Calculated properties

When unstrained Sr2In2O5 (Ima2) is measured, the volume is 15.46 Å³/atom (diffraction). Calculations on brownmillerite-type Sr<sub>2</sub>In<sub>2</sub>O<sub>5</sub> ((100)-plane biaxial strain: -1.6%) with SevenNet-l3i5 (machine-learned potential) yield a cell volume per atom of 15.9 Å³/atom.
Calculations on orthorhombic Pb<sub>3</sub>CdS<sub>4</sub> (Pmm2) with PET-OMat-S (machine-learned potential) yield a cell volume per atom of 26.2 Å³/atom.
Calculations on monoclinic Rh<sub>8</sub>AgAu (P2/m) with r²SCAN+SOC yield a cell volume per atom of 14.4 Å³/atom.
Calculations on MgAl2GeO6 (P-3m1) (-1.6% biaxial strain in the (0001) plane) with PET-OMAD-S+D3(BJ) (machine-learned potential) yield a cell volume per atom of 10.2 Å³/atom.
Calculations on VMnIrRh (Pmmm) (+1.5% biaxial strain in the (001) plane) with DFT-r2SCAN (remark: doubtful) yield a cell volume per atom of 13.8 Å³/atom.
With PET-OMAD-S (machine-learned potential), we obtain for Zr5Cu3 (P4/mmm) a cell volume per atom of 18.2 Å³/atom.
With PET-OMat-S (machine-learned potential), we obtain for hexagonal Sr<sub>2</sub>AuCuP<sub>2</sub> (P-6m2) a cell volume per atom of 22.4 Å³/atom.
Calculations on tetragonal Y<sub>2</sub>Co<sub>5</sub>Sb<sub>2</sub> (P4/mmm) with DFT-r2SCAN (remark: doubtful) yield a cell volume per atom of 17.6 Å³/atom.
With DFT-PBEsol, we obtain for tetragonal RbKBrI (P4/mmm) ((110)-plane biaxial strain: +0.8%) a cell volume per atom of 42.7 Å³/atom.
With WC, we obtain for rhombohedral RbRhS<sub>2</sub> (R-3m) a cell volume per atom of 20.6 Å³/atom.
Calculations on tetragonal PbGeAs<sub>2</sub> (I-42d) (at 4 gigapascals) with TM (remark: doubtful: it relaxed to a cell whose proportions differ from the given one's by over 8%) yield a cell volume per atom of 22.9 Å³/atom.
Experimentally, InN (P63mc) has a volume of 15.39 Å³/atom (diffraction). Calculations on B1 InN with DFT-HSE06 yield a cell volume per atom of 12.5 Å³/atom.
With DFT-PBEsol, we obtain for Na2BaSrB2O6 (Cm) a cell volume per atom of 12.8 Å³/atom.
With DFT-PBEsol, we obtain for trigonal SnCd<sub>3</sub>STe<sub>3</sub> (P3m1) a cell volume per atom of 32.6 Å³/atom.
Calculations on tetragonal NiCo<sub>2</sub>Ge<sub>2</sub> (P4/mbm) (at 5 gigapascals) with GAM yield a cell volume per atom of 11.7 Å³/atom.
With DFT-PBEsol, we obtain for tetragonal MnAu<sub>9</sub>Cu<sub>2</sub> (P4/mmm) a cell volume per atom of 15.9 Å³/atom.